DFT results

InSbCl$_6$ (space group P312) by RS-DDH → calculated widest gap near the Fermi level 4.609 eV, calculated gap between filled and empty levels 4.609 eV
chalcopyrite magnesium silicon diphosphide (space group I$\bar{4}$2d), Ge$_{\mathrm{P}}$, on 1 of 20 sublattice sites by vdW-DF2 (remark: doubtful) → calculated widest gap near the Fermi level 0.855 eV; vs measured: undoped MgSiP2 (chalcopyrite, I-42d): band gap = 2.34 eV (UV-vis-NIR transmittance)
delafossite LaCuO$_2$ (space group R$\bar{3}$m), Se$_{\mathrm{O}}$, on 1 of 16 sublattice sites by GW (G0W0 from PBEsol) → calculated widest gap near the Fermi level 3.352 eV, calculated gap between filled and empty levels 3.352 eV
Cu4Ga3AlSe8 (space group P1) by MVS → calculated widest gap near the Fermi level 1.502 eV, calculated gap between filled and empty levels 1.502 eV
RbKLi$_2$Se$_2$ (space group P4mm), As$_{\mathrm{Se}}$ (site 2 of 2), on 1 of 8 sublattice sites by HSE06 hybrid DFT (remark: doubtful: the cells may be in different spin or electronic states, so their differences needn't come from the stated change) → calculated widest gap near the Fermi level 1.582 eV, calculated gap between filled and empty levels 0.823 eV
LaYS3 (space group P21/m) by r2SCAN0 → calculated widest gap near the Fermi level 2.661 eV, calculated gap between filled and empty levels 2.661 eV
Pb2CdSe3 (space group P-3m1), neutral Cd interstitial, 24-atom cell by HSE06 hybrid DFT → calculated widest gap near the Fermi level 0.345 eV, calculated gap between filled and empty levels 0.345 eV
ilmenite cadmium metastannate (space group R$\bar{3}$), Zr$_{\mathrm{Sn}}$, doped with 25% zirconium by M06-SX → calculated widest gap near the Fermi level 3.596 eV, calculated gap between filled and empty levels 3.596 eV; vs measured: undoped CdSnO3 (ilmenite, R-3): band gap = 3.07 eV
NaH$_4$O$_2$I (space group P$\bar{1}$), Se$_{\mathrm{I}}$, on 1 of 6 sublattice sites by r2SCAN meta-GGA → calculated widest gap near the Fermi level 2.701 eV, calculated gap between filled and empty levels 0.943 eV
Ga$_2$AlAsSb$_2$ (space group Cm), Ge$_{\mathrm{Al}}$, on 1 of 6 sublattice sites by HSE06 hybrid DFT → calculated widest gap near the Fermi level 0.707 eV, calculated gap between filled and empty levels 0.000 eV
VS$_2$N$_3$Br$_2$ (space group P$\bar{1}$) by r2SCAN+D3(BJ) → calculated widest gap near the Fermi level 0.809 eV, calculated gap between filled and empty levels 0.809 eV
In2GaBAs4 (space group Pmm2), N substituting for As (next to 2 B), 1 in 16 by HSE12 → calculated widest gap near the Fermi level 0.733 eV
Na$_2$CdSnBr$_6$ (space group R3), Br$_{\mathrm{i}}^{0}$, 30-atom supercell by SCAN+rVV10 → calculated widest gap near the Fermi level 1.748 eV, calculated gap between filled and empty levels 0.304 eV
2H-carborundum, Pd$_{\mathrm{Si}}$, on 1 of 24 sublattice sites by evGW0@r2SCAN (remark: doubtful) → calculated widest gap near the Fermi level 1.263 eV; vs measured: undoped SiC (2H, P63mc): band gap = 3.2 eV
SnS$_2$ (stannic sulfide) (space group R$\bar{3}$m), Rh$_{\mathrm{Sn}}$ (site 2 of 2), on 1 of 12 sublattice sites by DD-r2SCANH → calculated widest gap near the Fermi level 1.349 eV, calculated gap between filled and empty levels 0.596 eV, net spin moment of the cell 1 μB, largest spin moment on one atom 0.138 μB; vs measured: SnS2 (P-3m1): band gap = 2.1 eV (n-type)
In3Al4As7 (space group Cm), P substituting for As (site 1 of 7), 1 in 21 by HSEsol → calculated widest gap near the Fermi level 1.388 eV, calculated gap between filled and empty levels 1.388 eV
MnPt$_3$O$_8$, V$_{\mathrm{O}}^{0}$ (next to 3 Pt) in a sheet, 36-atom supercell by GGA-PBEsol (remark: not the ground state) → calculated widest gap near the Fermi level 0.871 eV, calculated gap between filled and empty levels 0.871 eV
alpha-gallium sesquioxide, Ir$_{\mathrm{Ga}}$, on 1 of 16 sublattice sites by GW (G0W0 from r2SCAN) (remark: doubtful) → calculated widest gap near the Fermi level 2.863 eV; vs measured: undoped Ga2O3 (α, corundum, R-3c): band gap = 5.1 eV
BaMgF$_4$ (barium magnesium tetrafluoride) (space group Cmc2$_1$), Cl$_{\mathrm{F}}$ (site 3 of 4), doped with 12.5% chlorine by r2SCAN meta-GGA → calculated widest gap near the Fermi level 6.606 eV, calculated gap between filled and empty levels 6.606 eV; vs measured: undoped BaMgF4 (Cmc21): optical gap = 9.5 eV (absorption onset from transmission and excitation spectra)
CaMgS$_2$O$_8$ (space group P$\bar{3}$m1), Cu$_{\mathrm{Mg}}$, on 1 of 6 sublattice sites by revM06 (remark: doubtful) → calculated widest gap near the Fermi level 6.691 eV
In$_3$Al$_4$P$_2$As$_5$ (space group P1), Se$_{\mathrm{P}}$ (site 2 of 2), on 1 of 4 sublattice sites by TM → calculated widest gap near the Fermi level 1.328 eV, calculated gap between filled and empty levels 0.000 eV
Li$_2$In$_2$STe$_3$ (space group C2), V$_{\mathrm{Te}}^{0}$ (site 2 of 2), 32-atom supercell by RS-DDH → calculated widest gap near the Fermi level 2.079 eV, calculated gap between filled and empty levels 2.079 eV
Sc$_4$In$_2$AlN$_7$ (space group C2/m) by rev-vdW-DF2 → calculated widest gap near the Fermi level 0.947 eV, calculated gap between filled and empty levels 0.947 eV
V$_3$O$_7$ (trivanadium heptaoxide) (space group Pmmn), v$_{\mathrm{V}}^{0}$ (8-fold site), 40-atom supercell by HSE06+D3(BJ) → calculated widest gap near the Fermi level 2.920 eV, calculated gap between filled and empty levels 2.920 eV, net spin moment of the cell 1 μB, largest spin moment on one atom 0.835 μB
SrCaAl$_4$O$_8$ (space group Imm2), V$_{\mathrm{O}}^{0}$ (site 2 of 3), 42-atom supercell by HSE06 hybrid DFT → calculated widest gap near the Fermi level 3.945 eV, calculated gap between filled and empty levels 3.945 eV
TlCuMnSe$_2$ (space group I$\bar{4}$m2), V$_{\mathrm{Cu}}^{0}$, 25-atom supercell by r2SCAN meta-GGA (remark: not the ground state) → calculated widest gap near the Fermi level 0.619 eV, calculated gap between filled and empty levels 0.000 eV
cotunnite HfO2 (space group Pnma), Mn substituting for Hf, 1 in 8 by GGA-PBEsol → calculated widest gap near the Fermi level 1.889 eV, calculated gap between filled and empty levels 1.889 eV; vs measured: HfO2 (phase not stated): band gap = 6.0 eV (gate oxide)
Ba$_3$Hf$_2$O$_7$ (space group I4/mmm), Lu$_{\mathrm{Hf}}$, on 1 of 4 sublattice sites by RS-DDH → calculated widest gap near the Fermi level 4.699 eV, calculated gap between filled and empty levels 0.000 eV, largest spin moment on one atom 0.241 μB
SnSi$_{13}$ (space group Imm2), B$_{\mathrm{Si}}$ (site 1 of 7), on 1 of 26 sublattice sites by r2SCAN+SOC → calculated widest gap near the Fermi level 0.267 eV, calculated gap between filled and empty levels 0.000 eV
Rb$_2$TaSCl$_5$ (space group I4mm), As$_{\mathrm{S}}$, on 1 of 4 sublattice sites by r2SCAN meta-GGA (remark: doubtful: the run may have ended in a false, metastable or unconverged electronic or spin state) → calculated widest gap near the Fermi level 1.137 eV, calculated gap between filled and empty levels 0.000 eV
CdHg$_4$Zn$_3$S$_8$ (space group P3m1), V$_{\mathrm{Hg}}^{0}$ (site 2 of 4), 48-atom supercell by HSE06 hybrid DFT (remark: doubtful) → calculated widest gap near the Fermi level 0.856 eV, net spin moment of the cell 0.000 μB
Al$_6$P$_3$As$_2$Sb (space group Pm), Si$_{\mathrm{Al}}$ (site 6 of 6), on 1 of 12 sublattice sites by HSE06 hybrid DFT → calculated widest gap near the Fermi level 1.040 eV, calculated gap between filled and empty levels 0.000 eV